## Rb2NaOsO6 (space group Fmm2)
r²SCAN results
density: 5.17 g/cm3
cohesive energy: 4.20 eV per atom

## Li7B4AsO12 (space group P2)
r²SCAN results
magnetic moment: 0.00 Bohr magnetons per atom

## CsMgF3 (space group Pm-3m)
r²SCAN results
calculated energy band gap: 7.99 eV

## L12-ordered Mn3Ir
r²SCAN results
magnetic moment: 0.93 Bohr magnetons per atom

## barium cerium ytterbium oxide BaCeYb2O5 (space group Cmc2_1)
r2SCAN+U results
remark: the magnetic order is undecided
magnetic moment: 0.00 Bohr magnetons per atom

## sulvanite-type copper tantalum sulfide
r2SCANh results
mean atomic volume: 20.9 A^3/atom

## Cs2Al2O(AsO4)2 (space group P-1)
HSE results
magnetic moment: 0.00 Bohr magnetons per atom

## Cs5Pt4Tl (space group P-42m)
r²SCAN results
density: 5.30 g/cm3
formation energy with respect to competing phases: 429 meV/atom
cohesive energy: 2.61 eV per atom

## sodium palladium sulfide Na2Pd3S4 (space group Immm)
r²SCAN results
mean atomic volume: 19.3 A^3/atom

## cesium magnesium phosphide CsMgP (space group P4/nmm)
r2SCAN+rVV10 results
E_form: -0.81 eV per atom

## cesium zinc phosphide CsZn4P3 (space group P4/mmm)
GGA-PBE results
mean atomic volume: 22.0 A^3/atom
experiment: volume = 21.56 Å³/atom (200 K, diffraction)

## intermetallic LuFe8Co4 (space group I4/mmm)
GGA-PBE results
E_form: -0.07 eV per atom

## lanthanum nickel platinum oxide La2NiPtO6 (space group R-3)
r2SCAN+U results
largest site-resolved magnetic moment: 1.66 Bohr magnetons
μ_0M_s: 0.00 T
magnetic energy difference ΔE = E_other − EFM (lowest-energy other order): -9 meV per magnetic atom

## Cs2LaBr5 (space group Pnma)
HSEsol results
calculated Eg^dir: 5.43 eV
density: 4.41 g/cm3
formation energy with respect to competing phases: -20 meV/atom

## cobalt iron fluoride CoFeF6 (space group P4_2nm)
r2SCAN+U results
calculated energy band gap: 2.45 eV

## lanthanum copper antimonide La3Cu3Sb4 (space group I-43d)
r2SCAN+rVV10 results
density: 7.63 g/cm3
formation energy with respect to competing phases: -17 meV/atom
cohesive energy: 4.59 eV per atom